{"formula": "Li2MgC2O6", "sg": "R-3, No. 148", "xc": "MACE-MPA-0 (machine-learned potential)", "mean atomic volume [Å³ per atom]": 9.6}
{"formula": "ScCuOSe", "sg": "Pmm2, No. 25", "xc": "DFT (PBE)", "mean atomic volume [Å³ per atom]": 16.4}
{"formula": "Al4PAs3", "sg": "Pmm2, No. 25", "xc": "HSE06@PBE", "computed electronic band gap [eV]": 1.97}
{"formula": "Al4Se3S", "sg": "P3m1, No. 156", "case": "under biaxial strain of +1.5% in the (0001) plane", "xc": "PBE+D3(BJ)", "out-of-plane strain ε⊥ for the (0001) orientation [%]": -0.838}
{"formula": "Ge4S7Se", "sg": "R3m, No. 160", "xc": "DFT (PBE)", "bulk elastic modulus [GPa]": 49}
{"formula": "Ag2PbAsI", "sg": "P3m1, No. 156", "xc": "DFT-LDA", "enthalpy of formation [eV per atom]": -0.13}
{"formula": "PbZn4Se5", "sg": "R3m, No. 160", "xc": "DFT (PBEsol)", "directional harmonic mean hole mass ⟨1/mh*⟩⁻¹ [m₀]": 0.421}
{"formula": "NiPS4", "sg": "C2/m, No. 12", "xc": "r2SCAN+rVV10", "density of states within about 0.4 eV of the Fermi energy [states/eV per atom]": 0.255, "spin polarization around the Fermi energy [%]": 85.98, "maximum local spin moment [μ_B]": 0.798}
{"formula": "fluorite magnesium fluoride", "sg": "Fm-3m, No. 225", "xc": "DFT (PBE)", "mean atomic volume [Å³ per atom]": 10.3, "measured": "MgF2 (P42/mnm): volume 10.87 Å³/atom (diffraction)"}
{"formula": "KSrBr3", "sg": "P4/mbm, No. 127", "case": "with the lattice vectors of KSrCl3", "xc": "DFT (PBE)", "elastic tensor component C33 [GPa]": 95.39, "elastic tensor component C44 [GPa]": 5.63, "Poisson's ratio (Hill)": 0.396}
{"formula": "Tl2ClI", "sg": "R-3m, No. 166", "case": "with the lattice vectors of K2ClI", "xc": "HSE06@PBE", "computed Eg (direct) [eV]": 2.198}
{"formula": "PbI2", "case": "sheet, +1% biaxial strain in its plane", "xc": "TPSS", "remark": "without LO-TO splitting", "highest optical phonon frequency at Γ [cm⁻¹]": 115}
{"formula": "WReS4", "sg": "Pm, No. 6", "xc": "optB88-vdW", "enthalpy of formation [eV per atom]": -0.81}
{"formula": "chalcopyrite silver aluminum telluride", "case": "under biaxial strain of +1.6% in the (001) plane, other dimensions fixed", "xc": "rev-vdW-DF2", "computed Eg (direct) [eV]": 0.898, "measured": "unstrained AgAlTe2 (I-42d): band gap 2.3 eV"}
{"formula": "Ta2VCN2", "sg": "Amm2", "xc": "PET-OMat-S (machine-learned potential)", "lowest optical-branch frequency at the BZ center (negative for an imaginary mode) [cm⁻¹]": 163.1}
{"formula": "TaVMoO8", "sg": "Cm, No. 8", "case": "+1% axial strain in the [001] direction", "xc": "r2SCAN meta-GGA", "directional harmonic mean hole mass ⟨1/mh*⟩⁻¹ [m₀]": 2.382, "strain energy Es [meV atom⁻¹]": 0.482, "σ (uniaxial, tension positive) [GPa]": 1.121}
{"formula": "CuAlTi2O6", "sg": "R3", "case": "-3% uniaxial strain along [1-100]", "xc": "DFT (PBE)", "lowest optical-branch frequency at the BZ center (negative for an imaginary mode) [cm⁻¹]": 73.51}
{"formula": "CsRbHfI6", "sg": "F-43m", "xc": "MACE-MPA-0 (machine-learned potential)", "remark": "without LO-TO splitting", "highest optical phonon frequency at Γ [cm⁻¹]": 143}
{"formula": "scacchite (MnCl2)", "sg": "R-3m", "xc": "rVV10", "remark": "not the ground state", "magnetic moment [Bohr magnetons per atom]": 1.67}
{"formula": "ZnSiO3", "sg": "Cm", "case": "+2% uniaxial strain along [001]", "xc": "DFT (PBEsol)", "strain energy Es [meV atom⁻¹]": 1.056, "σ (uniaxial, tension positive) [GPa]": 1.735}
{"formula": "WMoN2", "sg": "P3m1, No. 156", "xc": "rVV10", "enthalpy of formation [eV per atom]": -0.17}
{"formula": "rocksalt barium oxide", "xc": "GW (G0W0@PBE)", "computed Eg (direct) [eV]": 3.325, "measured": "smallest direct gap 3.98 eV (NaCl type, single crystal, 2 K, direct gap at X point)"}
{"formula": "ZrSSe", "case": "2D form, biaxially strained in plane by +2%", "xc": "optB86b-vdW", "computed Eg (direct) [eV]": 1.273}
{"formula": "Mn2SiWO7", "sg": "Cm, No. 8", "xc": "DFT (PBEsol)", "a-axis lattice constant [Å]": 6.391, "b-axis lattice constant [Å]": 8.700, "c [Å]": 5.051, "mass density [g cm⁻³]": 5.225, "⟨dNN⟩ [Å]": 1.776, "angle between the a and c axes of the conventional cell [degrees]": 100.9}